First-principles data

GLLB-SC run on ordered Ge0.3125Si0.6875 (Pm, no. 6), under biaxial strain of +1% in the (001) plane finished: mh* (harmonic average over directions) = 0.198 m_e
GW (G₀W₀@PBE) run on cubic strontium hafnate, at p = 6 GPa finished: computed minimum direct energy gap = 5.871 eV [experiment: SrHfO3 (Pnma): band gap = 6.1 eV (film, spectroscopic ellipsometry)]
PET-MAD-S 1.6 (machine-learned potential) run on ordered K0.4Na0.6Br (I4/mmm, no. 139) finished: C44 = 7.45 GPa, Poisson's ratio (Hill) = 0.256, longitudinal wave velocity of the polycrystalline aggregate = 3.346 km/s, polycrystalline shear wave velocity = 1.916 km/s, Debye temperature (elastic) = 202.9 K
PBE+D4 run on CsCl-type cesium auride, [001] axis strained uniaxially by +2.4% (remark: without LO-TO splitting) finished: top zone-centre optical mode = 56 cm-1
WC run on calcium tin oxide (Pm-3m, no. 221), fixed CaTiO3 cell finished: computed band gap = 3.4 eV [experiment: unstrained CaSnO3 (Pnma): band gap = 4.6 eV (powder, diffuse reflectance)]
DFT (PBE) run on SnHfSiO6 (P2, no. 3) finished: atomic volume = 20 Å³ per atom
HSE06@PBE run on MgZn2O3 (P3m1, no. 156), 33% unlike-species pairs, P3m1 ordering finished: computed minimum direct energy gap = 3.089 eV [experiment: MgZn2O3 (alloy, P63mc): band gap = 3.99 eV (film, optical transmission)]
DFT (PBEsol) run on Li3Co2VO6 (C2/m) finished: maximum site-projected spin moment = 1.499 μ_B